DFT results

Formula  Symmetry  Case  Method  Remark  Result  measured
C₃₄H₂₄Te₂  No. 15  -  HSE06+D3(BJ)  -  calculated bandgap energy 1.0 eV  -
Co₅Al  No. 123  -  HSE  doubtful: it includes the strain energy of another functional's geometry  formation enthalpy -0.2 eV/atom  -
C₆Br₄S₄  No. 14  -  DD-r2SCANH  -  calculated lowest direct bandgap 3.098 eV  -
Cd₄HgO₅  No. 87  -  r²SCAN  -  R at 589 nm 22.48 %; refractive index at a wavelength of 589 nm 2.689; imaginary part of the refractive index at 589 nm 0.515; refractive index at a wavelength of 193 nm 1.949; imaginary part of the refractive index at 193 nm 0.937  -
BaCaMg₄P₄  No. 65  -  r²SCAN  -  V/N 23 Å³ per atom  -
SrMg3PbN4  Cm  -  GGA-PBEsol  without LO-TO splitting  highest phonon wavenumber at q = 0 (without LO–TO splitting) 645 1/cm  -
VRuPdSi₃  No. 25  -  GGA-PBEsol  -  calculated bandgap energy 0.0 eV  -
Li₂MgGe  No. 216  -  revTPSS  -  V/N 17 Å³ per atom  -
Mg4Ag4Bi3Sb  I4mm  -  DFT-LDA  -  V/N 22 Å³ per atom  -
Heusler MnCo₂Ge  -  +0.8% (001) biaxial strain  TASK  -  calculated bandgap energy 0.0 eV  unstrained MnCo2Ge (L21 Heusler, Fm-3m): band gap 0 eV (metallic, no gap)
Ta2Ni3PdAu2  Ibam  Ibam order with 25% unlike pairs  r²SCAN  -  formation enthalpy -0.2 eV/atom  -
CuTa3Nb2Ru6  P4mm  -  r²SCAN  -  crystallographic density Dx 12.62 g/cm³; average nearest-neighbor distance 2.664 angstrom; length of lattice vector a 3.128 angstrom; cell parameter along the c axis 18.81 angstrom; mean distance between the copper site and the 8 closest atoms 2.628 angstrom  -
AcFeO₆Cl  No. 149  -  HSE  -  magnetization M 0.2 μ_B/atom  -
PrNiSi  P4/nmm  -  GGA-PBEsol  -  crystallographic density Dx 7.053 g/cm³; average nearest-neighbor distance 2.546 angstrom; length of lattice vector a 4.022 angstrom; cell parameter along the c axis 6.628 angstrom; mean distance between the nickel site and the 4 closest atoms 2.337 angstrom  -
Co2AgGe4  R-3m  -  DFT-LDA  -  formation enthalpy -0.2 eV/atom  -
Ti₃NbCoAl₅  No. 99  -  PET-OMat-S (machine-learned potential)  -  elastic stiffness coefficient c44 111.0 GPa; VRH Poisson's ratio 0.257; polycrystalline longitudinal sound velocity 6.870 km s⁻¹; transverse elastic wave velocity in the polycrystal 3.929 km s⁻¹; θD from elastic constants 521.8 K  -
Ru₃Sn₄  No. 166  -  r²SCAN  without LO-TO splitting  highest phonon wavenumber at q = 0 (without LO–TO splitting) 192 1/cm  -
Ta7Mo  P4/mmm  -1% biaxial strain in the (001) plane  optPBE-vdW  doubtful  E(ε) − E(0) 2.928 meV/atom  -
Ruddlesden-Popper Sr₂TiO₄  -  +3% axial strain in the [110] direction  GGA-PBEsol  -  E(ε) − E(0) 7.148 meV/atom; uniaxial stress (+ tensile, − compressive) 5.764 GPa  -
SrZrSe₃  No. 62  +1% axial strain in the [001] direction  MACE-MPA-0 (machine-learned potential)  -  V/N 27 Å³ per atom  -
LiP₂VS₆  No. 13  -  rev-vdW-DF2  not the ground state  formation enthalpy -0.7 eV/atom  -
Cu₁₀AlSn  No. 189  -  GGA-PBEsol  -  N(E) within ~0.4 eV of EF 0.303 states/eV per atom  -
Mo2FeB2  P4/mbm  +2.4% biaxial strain in the (110) plane  r²SCAN  doubtful: two programs disagree under PBEsol  imaginary part of the refractive index at 589 nm 3.388; imaginary part of the refractive index at 193 nm 2.558  -
PbNb₆S₁₆  No. 38  pressurized to 2 GPa  PET-OMat-S (machine-learned potential)  -  V/N 22 Å³ per atom  -